Compound & Space group & System & Functional & Remark & Result & experimental value \\
\hline
monoclinic SnSi$_{4}$O$_{9}$ & C2 & - & DFT (PBEsol) & - & reciprocal of the direction-averaged inverse hole effective mass 2.833 m0 & - \\
orthorhombic GeS & Pnma & [100], [010] shear strain component = +3.6% & MS2 & - & reciprocal of the direction-averaged inverse hole effective mass 1.032 m0 & unstrained GeS (orthorhombic layered, Pnma): hole mass = 1.59 m_e (along b, 77 K, ARPES) \\
NaLiZnO2 & P3m1 & -1.2% uniaxial strain along [0001] & DFT (PBEsol) & - & reciprocal of the direction-averaged inverse hole effective mass 0.981 m0; strain energy E$_{s}$ 0.612 meV atom⁻¹; applied uniaxial stress (σ > 0 for tension) -1.282 GPa & - \\
rhombohedral KScBi$_{2}$O$_{6}$ & R3 & - & r2SCAN meta-GGA & - & reciprocal of the direction-averaged inverse hole effective mass 1.099 m0; G$_{VRH}$ 44.58 GPa; E$_{VRH}$ 117.4 GPa; C$_{11}$ 198.7 GPa; C$_{12}$ 105.2 GPa & - \\
monoclinic Li$_{4}$Nb$_{4}$SO$_{7}$ & Cm & +1.5% biaxial strain parallel to (001) & BEEF-vdW & - & reciprocal of the direction-averaged inverse hole effective mass 0.754 m0 & - \\
trigonal Pb$_{2}$CdBeS$_{4}$ & P3m1 & lattice fixed to that of Pb$_{2}$CdBeSe$_{4}$ & MVS & - & reciprocal of the direction-averaged inverse hole effective mass 1.897 m0 & - \\
trigonal In$_{2}$H$_{2}$FBr$_{3}$ & P3m1 & - & MVS & - & reciprocal of the direction-averaged inverse hole effective mass 2.128 m0 & - \\
orthorhombic AgHS & Aem2 & - & rSCAN & - & reciprocal of the direction-averaged inverse hole effective mass 0.526 m0 & - \\
orthorhombic BaTiO$_{3}$ & Amm2 & [001], [010] shear strain component = +5.4% & GLLB-SC & doubtful & reciprocal of the direction-averaged inverse hole effective mass 1.461 m0 & - \\
rhombohedral Y$_{3}$GaAl$_{3}$P$_{7}$ & R3m & - & DFT (PBEsol) & doubtful & reciprocal of the direction-averaged inverse hole effective mass 2.013 m0 & - \\
fcc Ar & - & - & DFT-LDA & doubtful & reciprocal of the direction-averaged inverse hole effective mass 1.829 m0 & - \\
BeZnTe2 & Pm & Pm order with 58% unlike pairs & r2SCAN meta-GGA & - & reciprocal of the direction-averaged inverse hole effective mass 0.339 m0; relative energy vs. Pna21 ordering 9.353 meV atom⁻¹ & - \\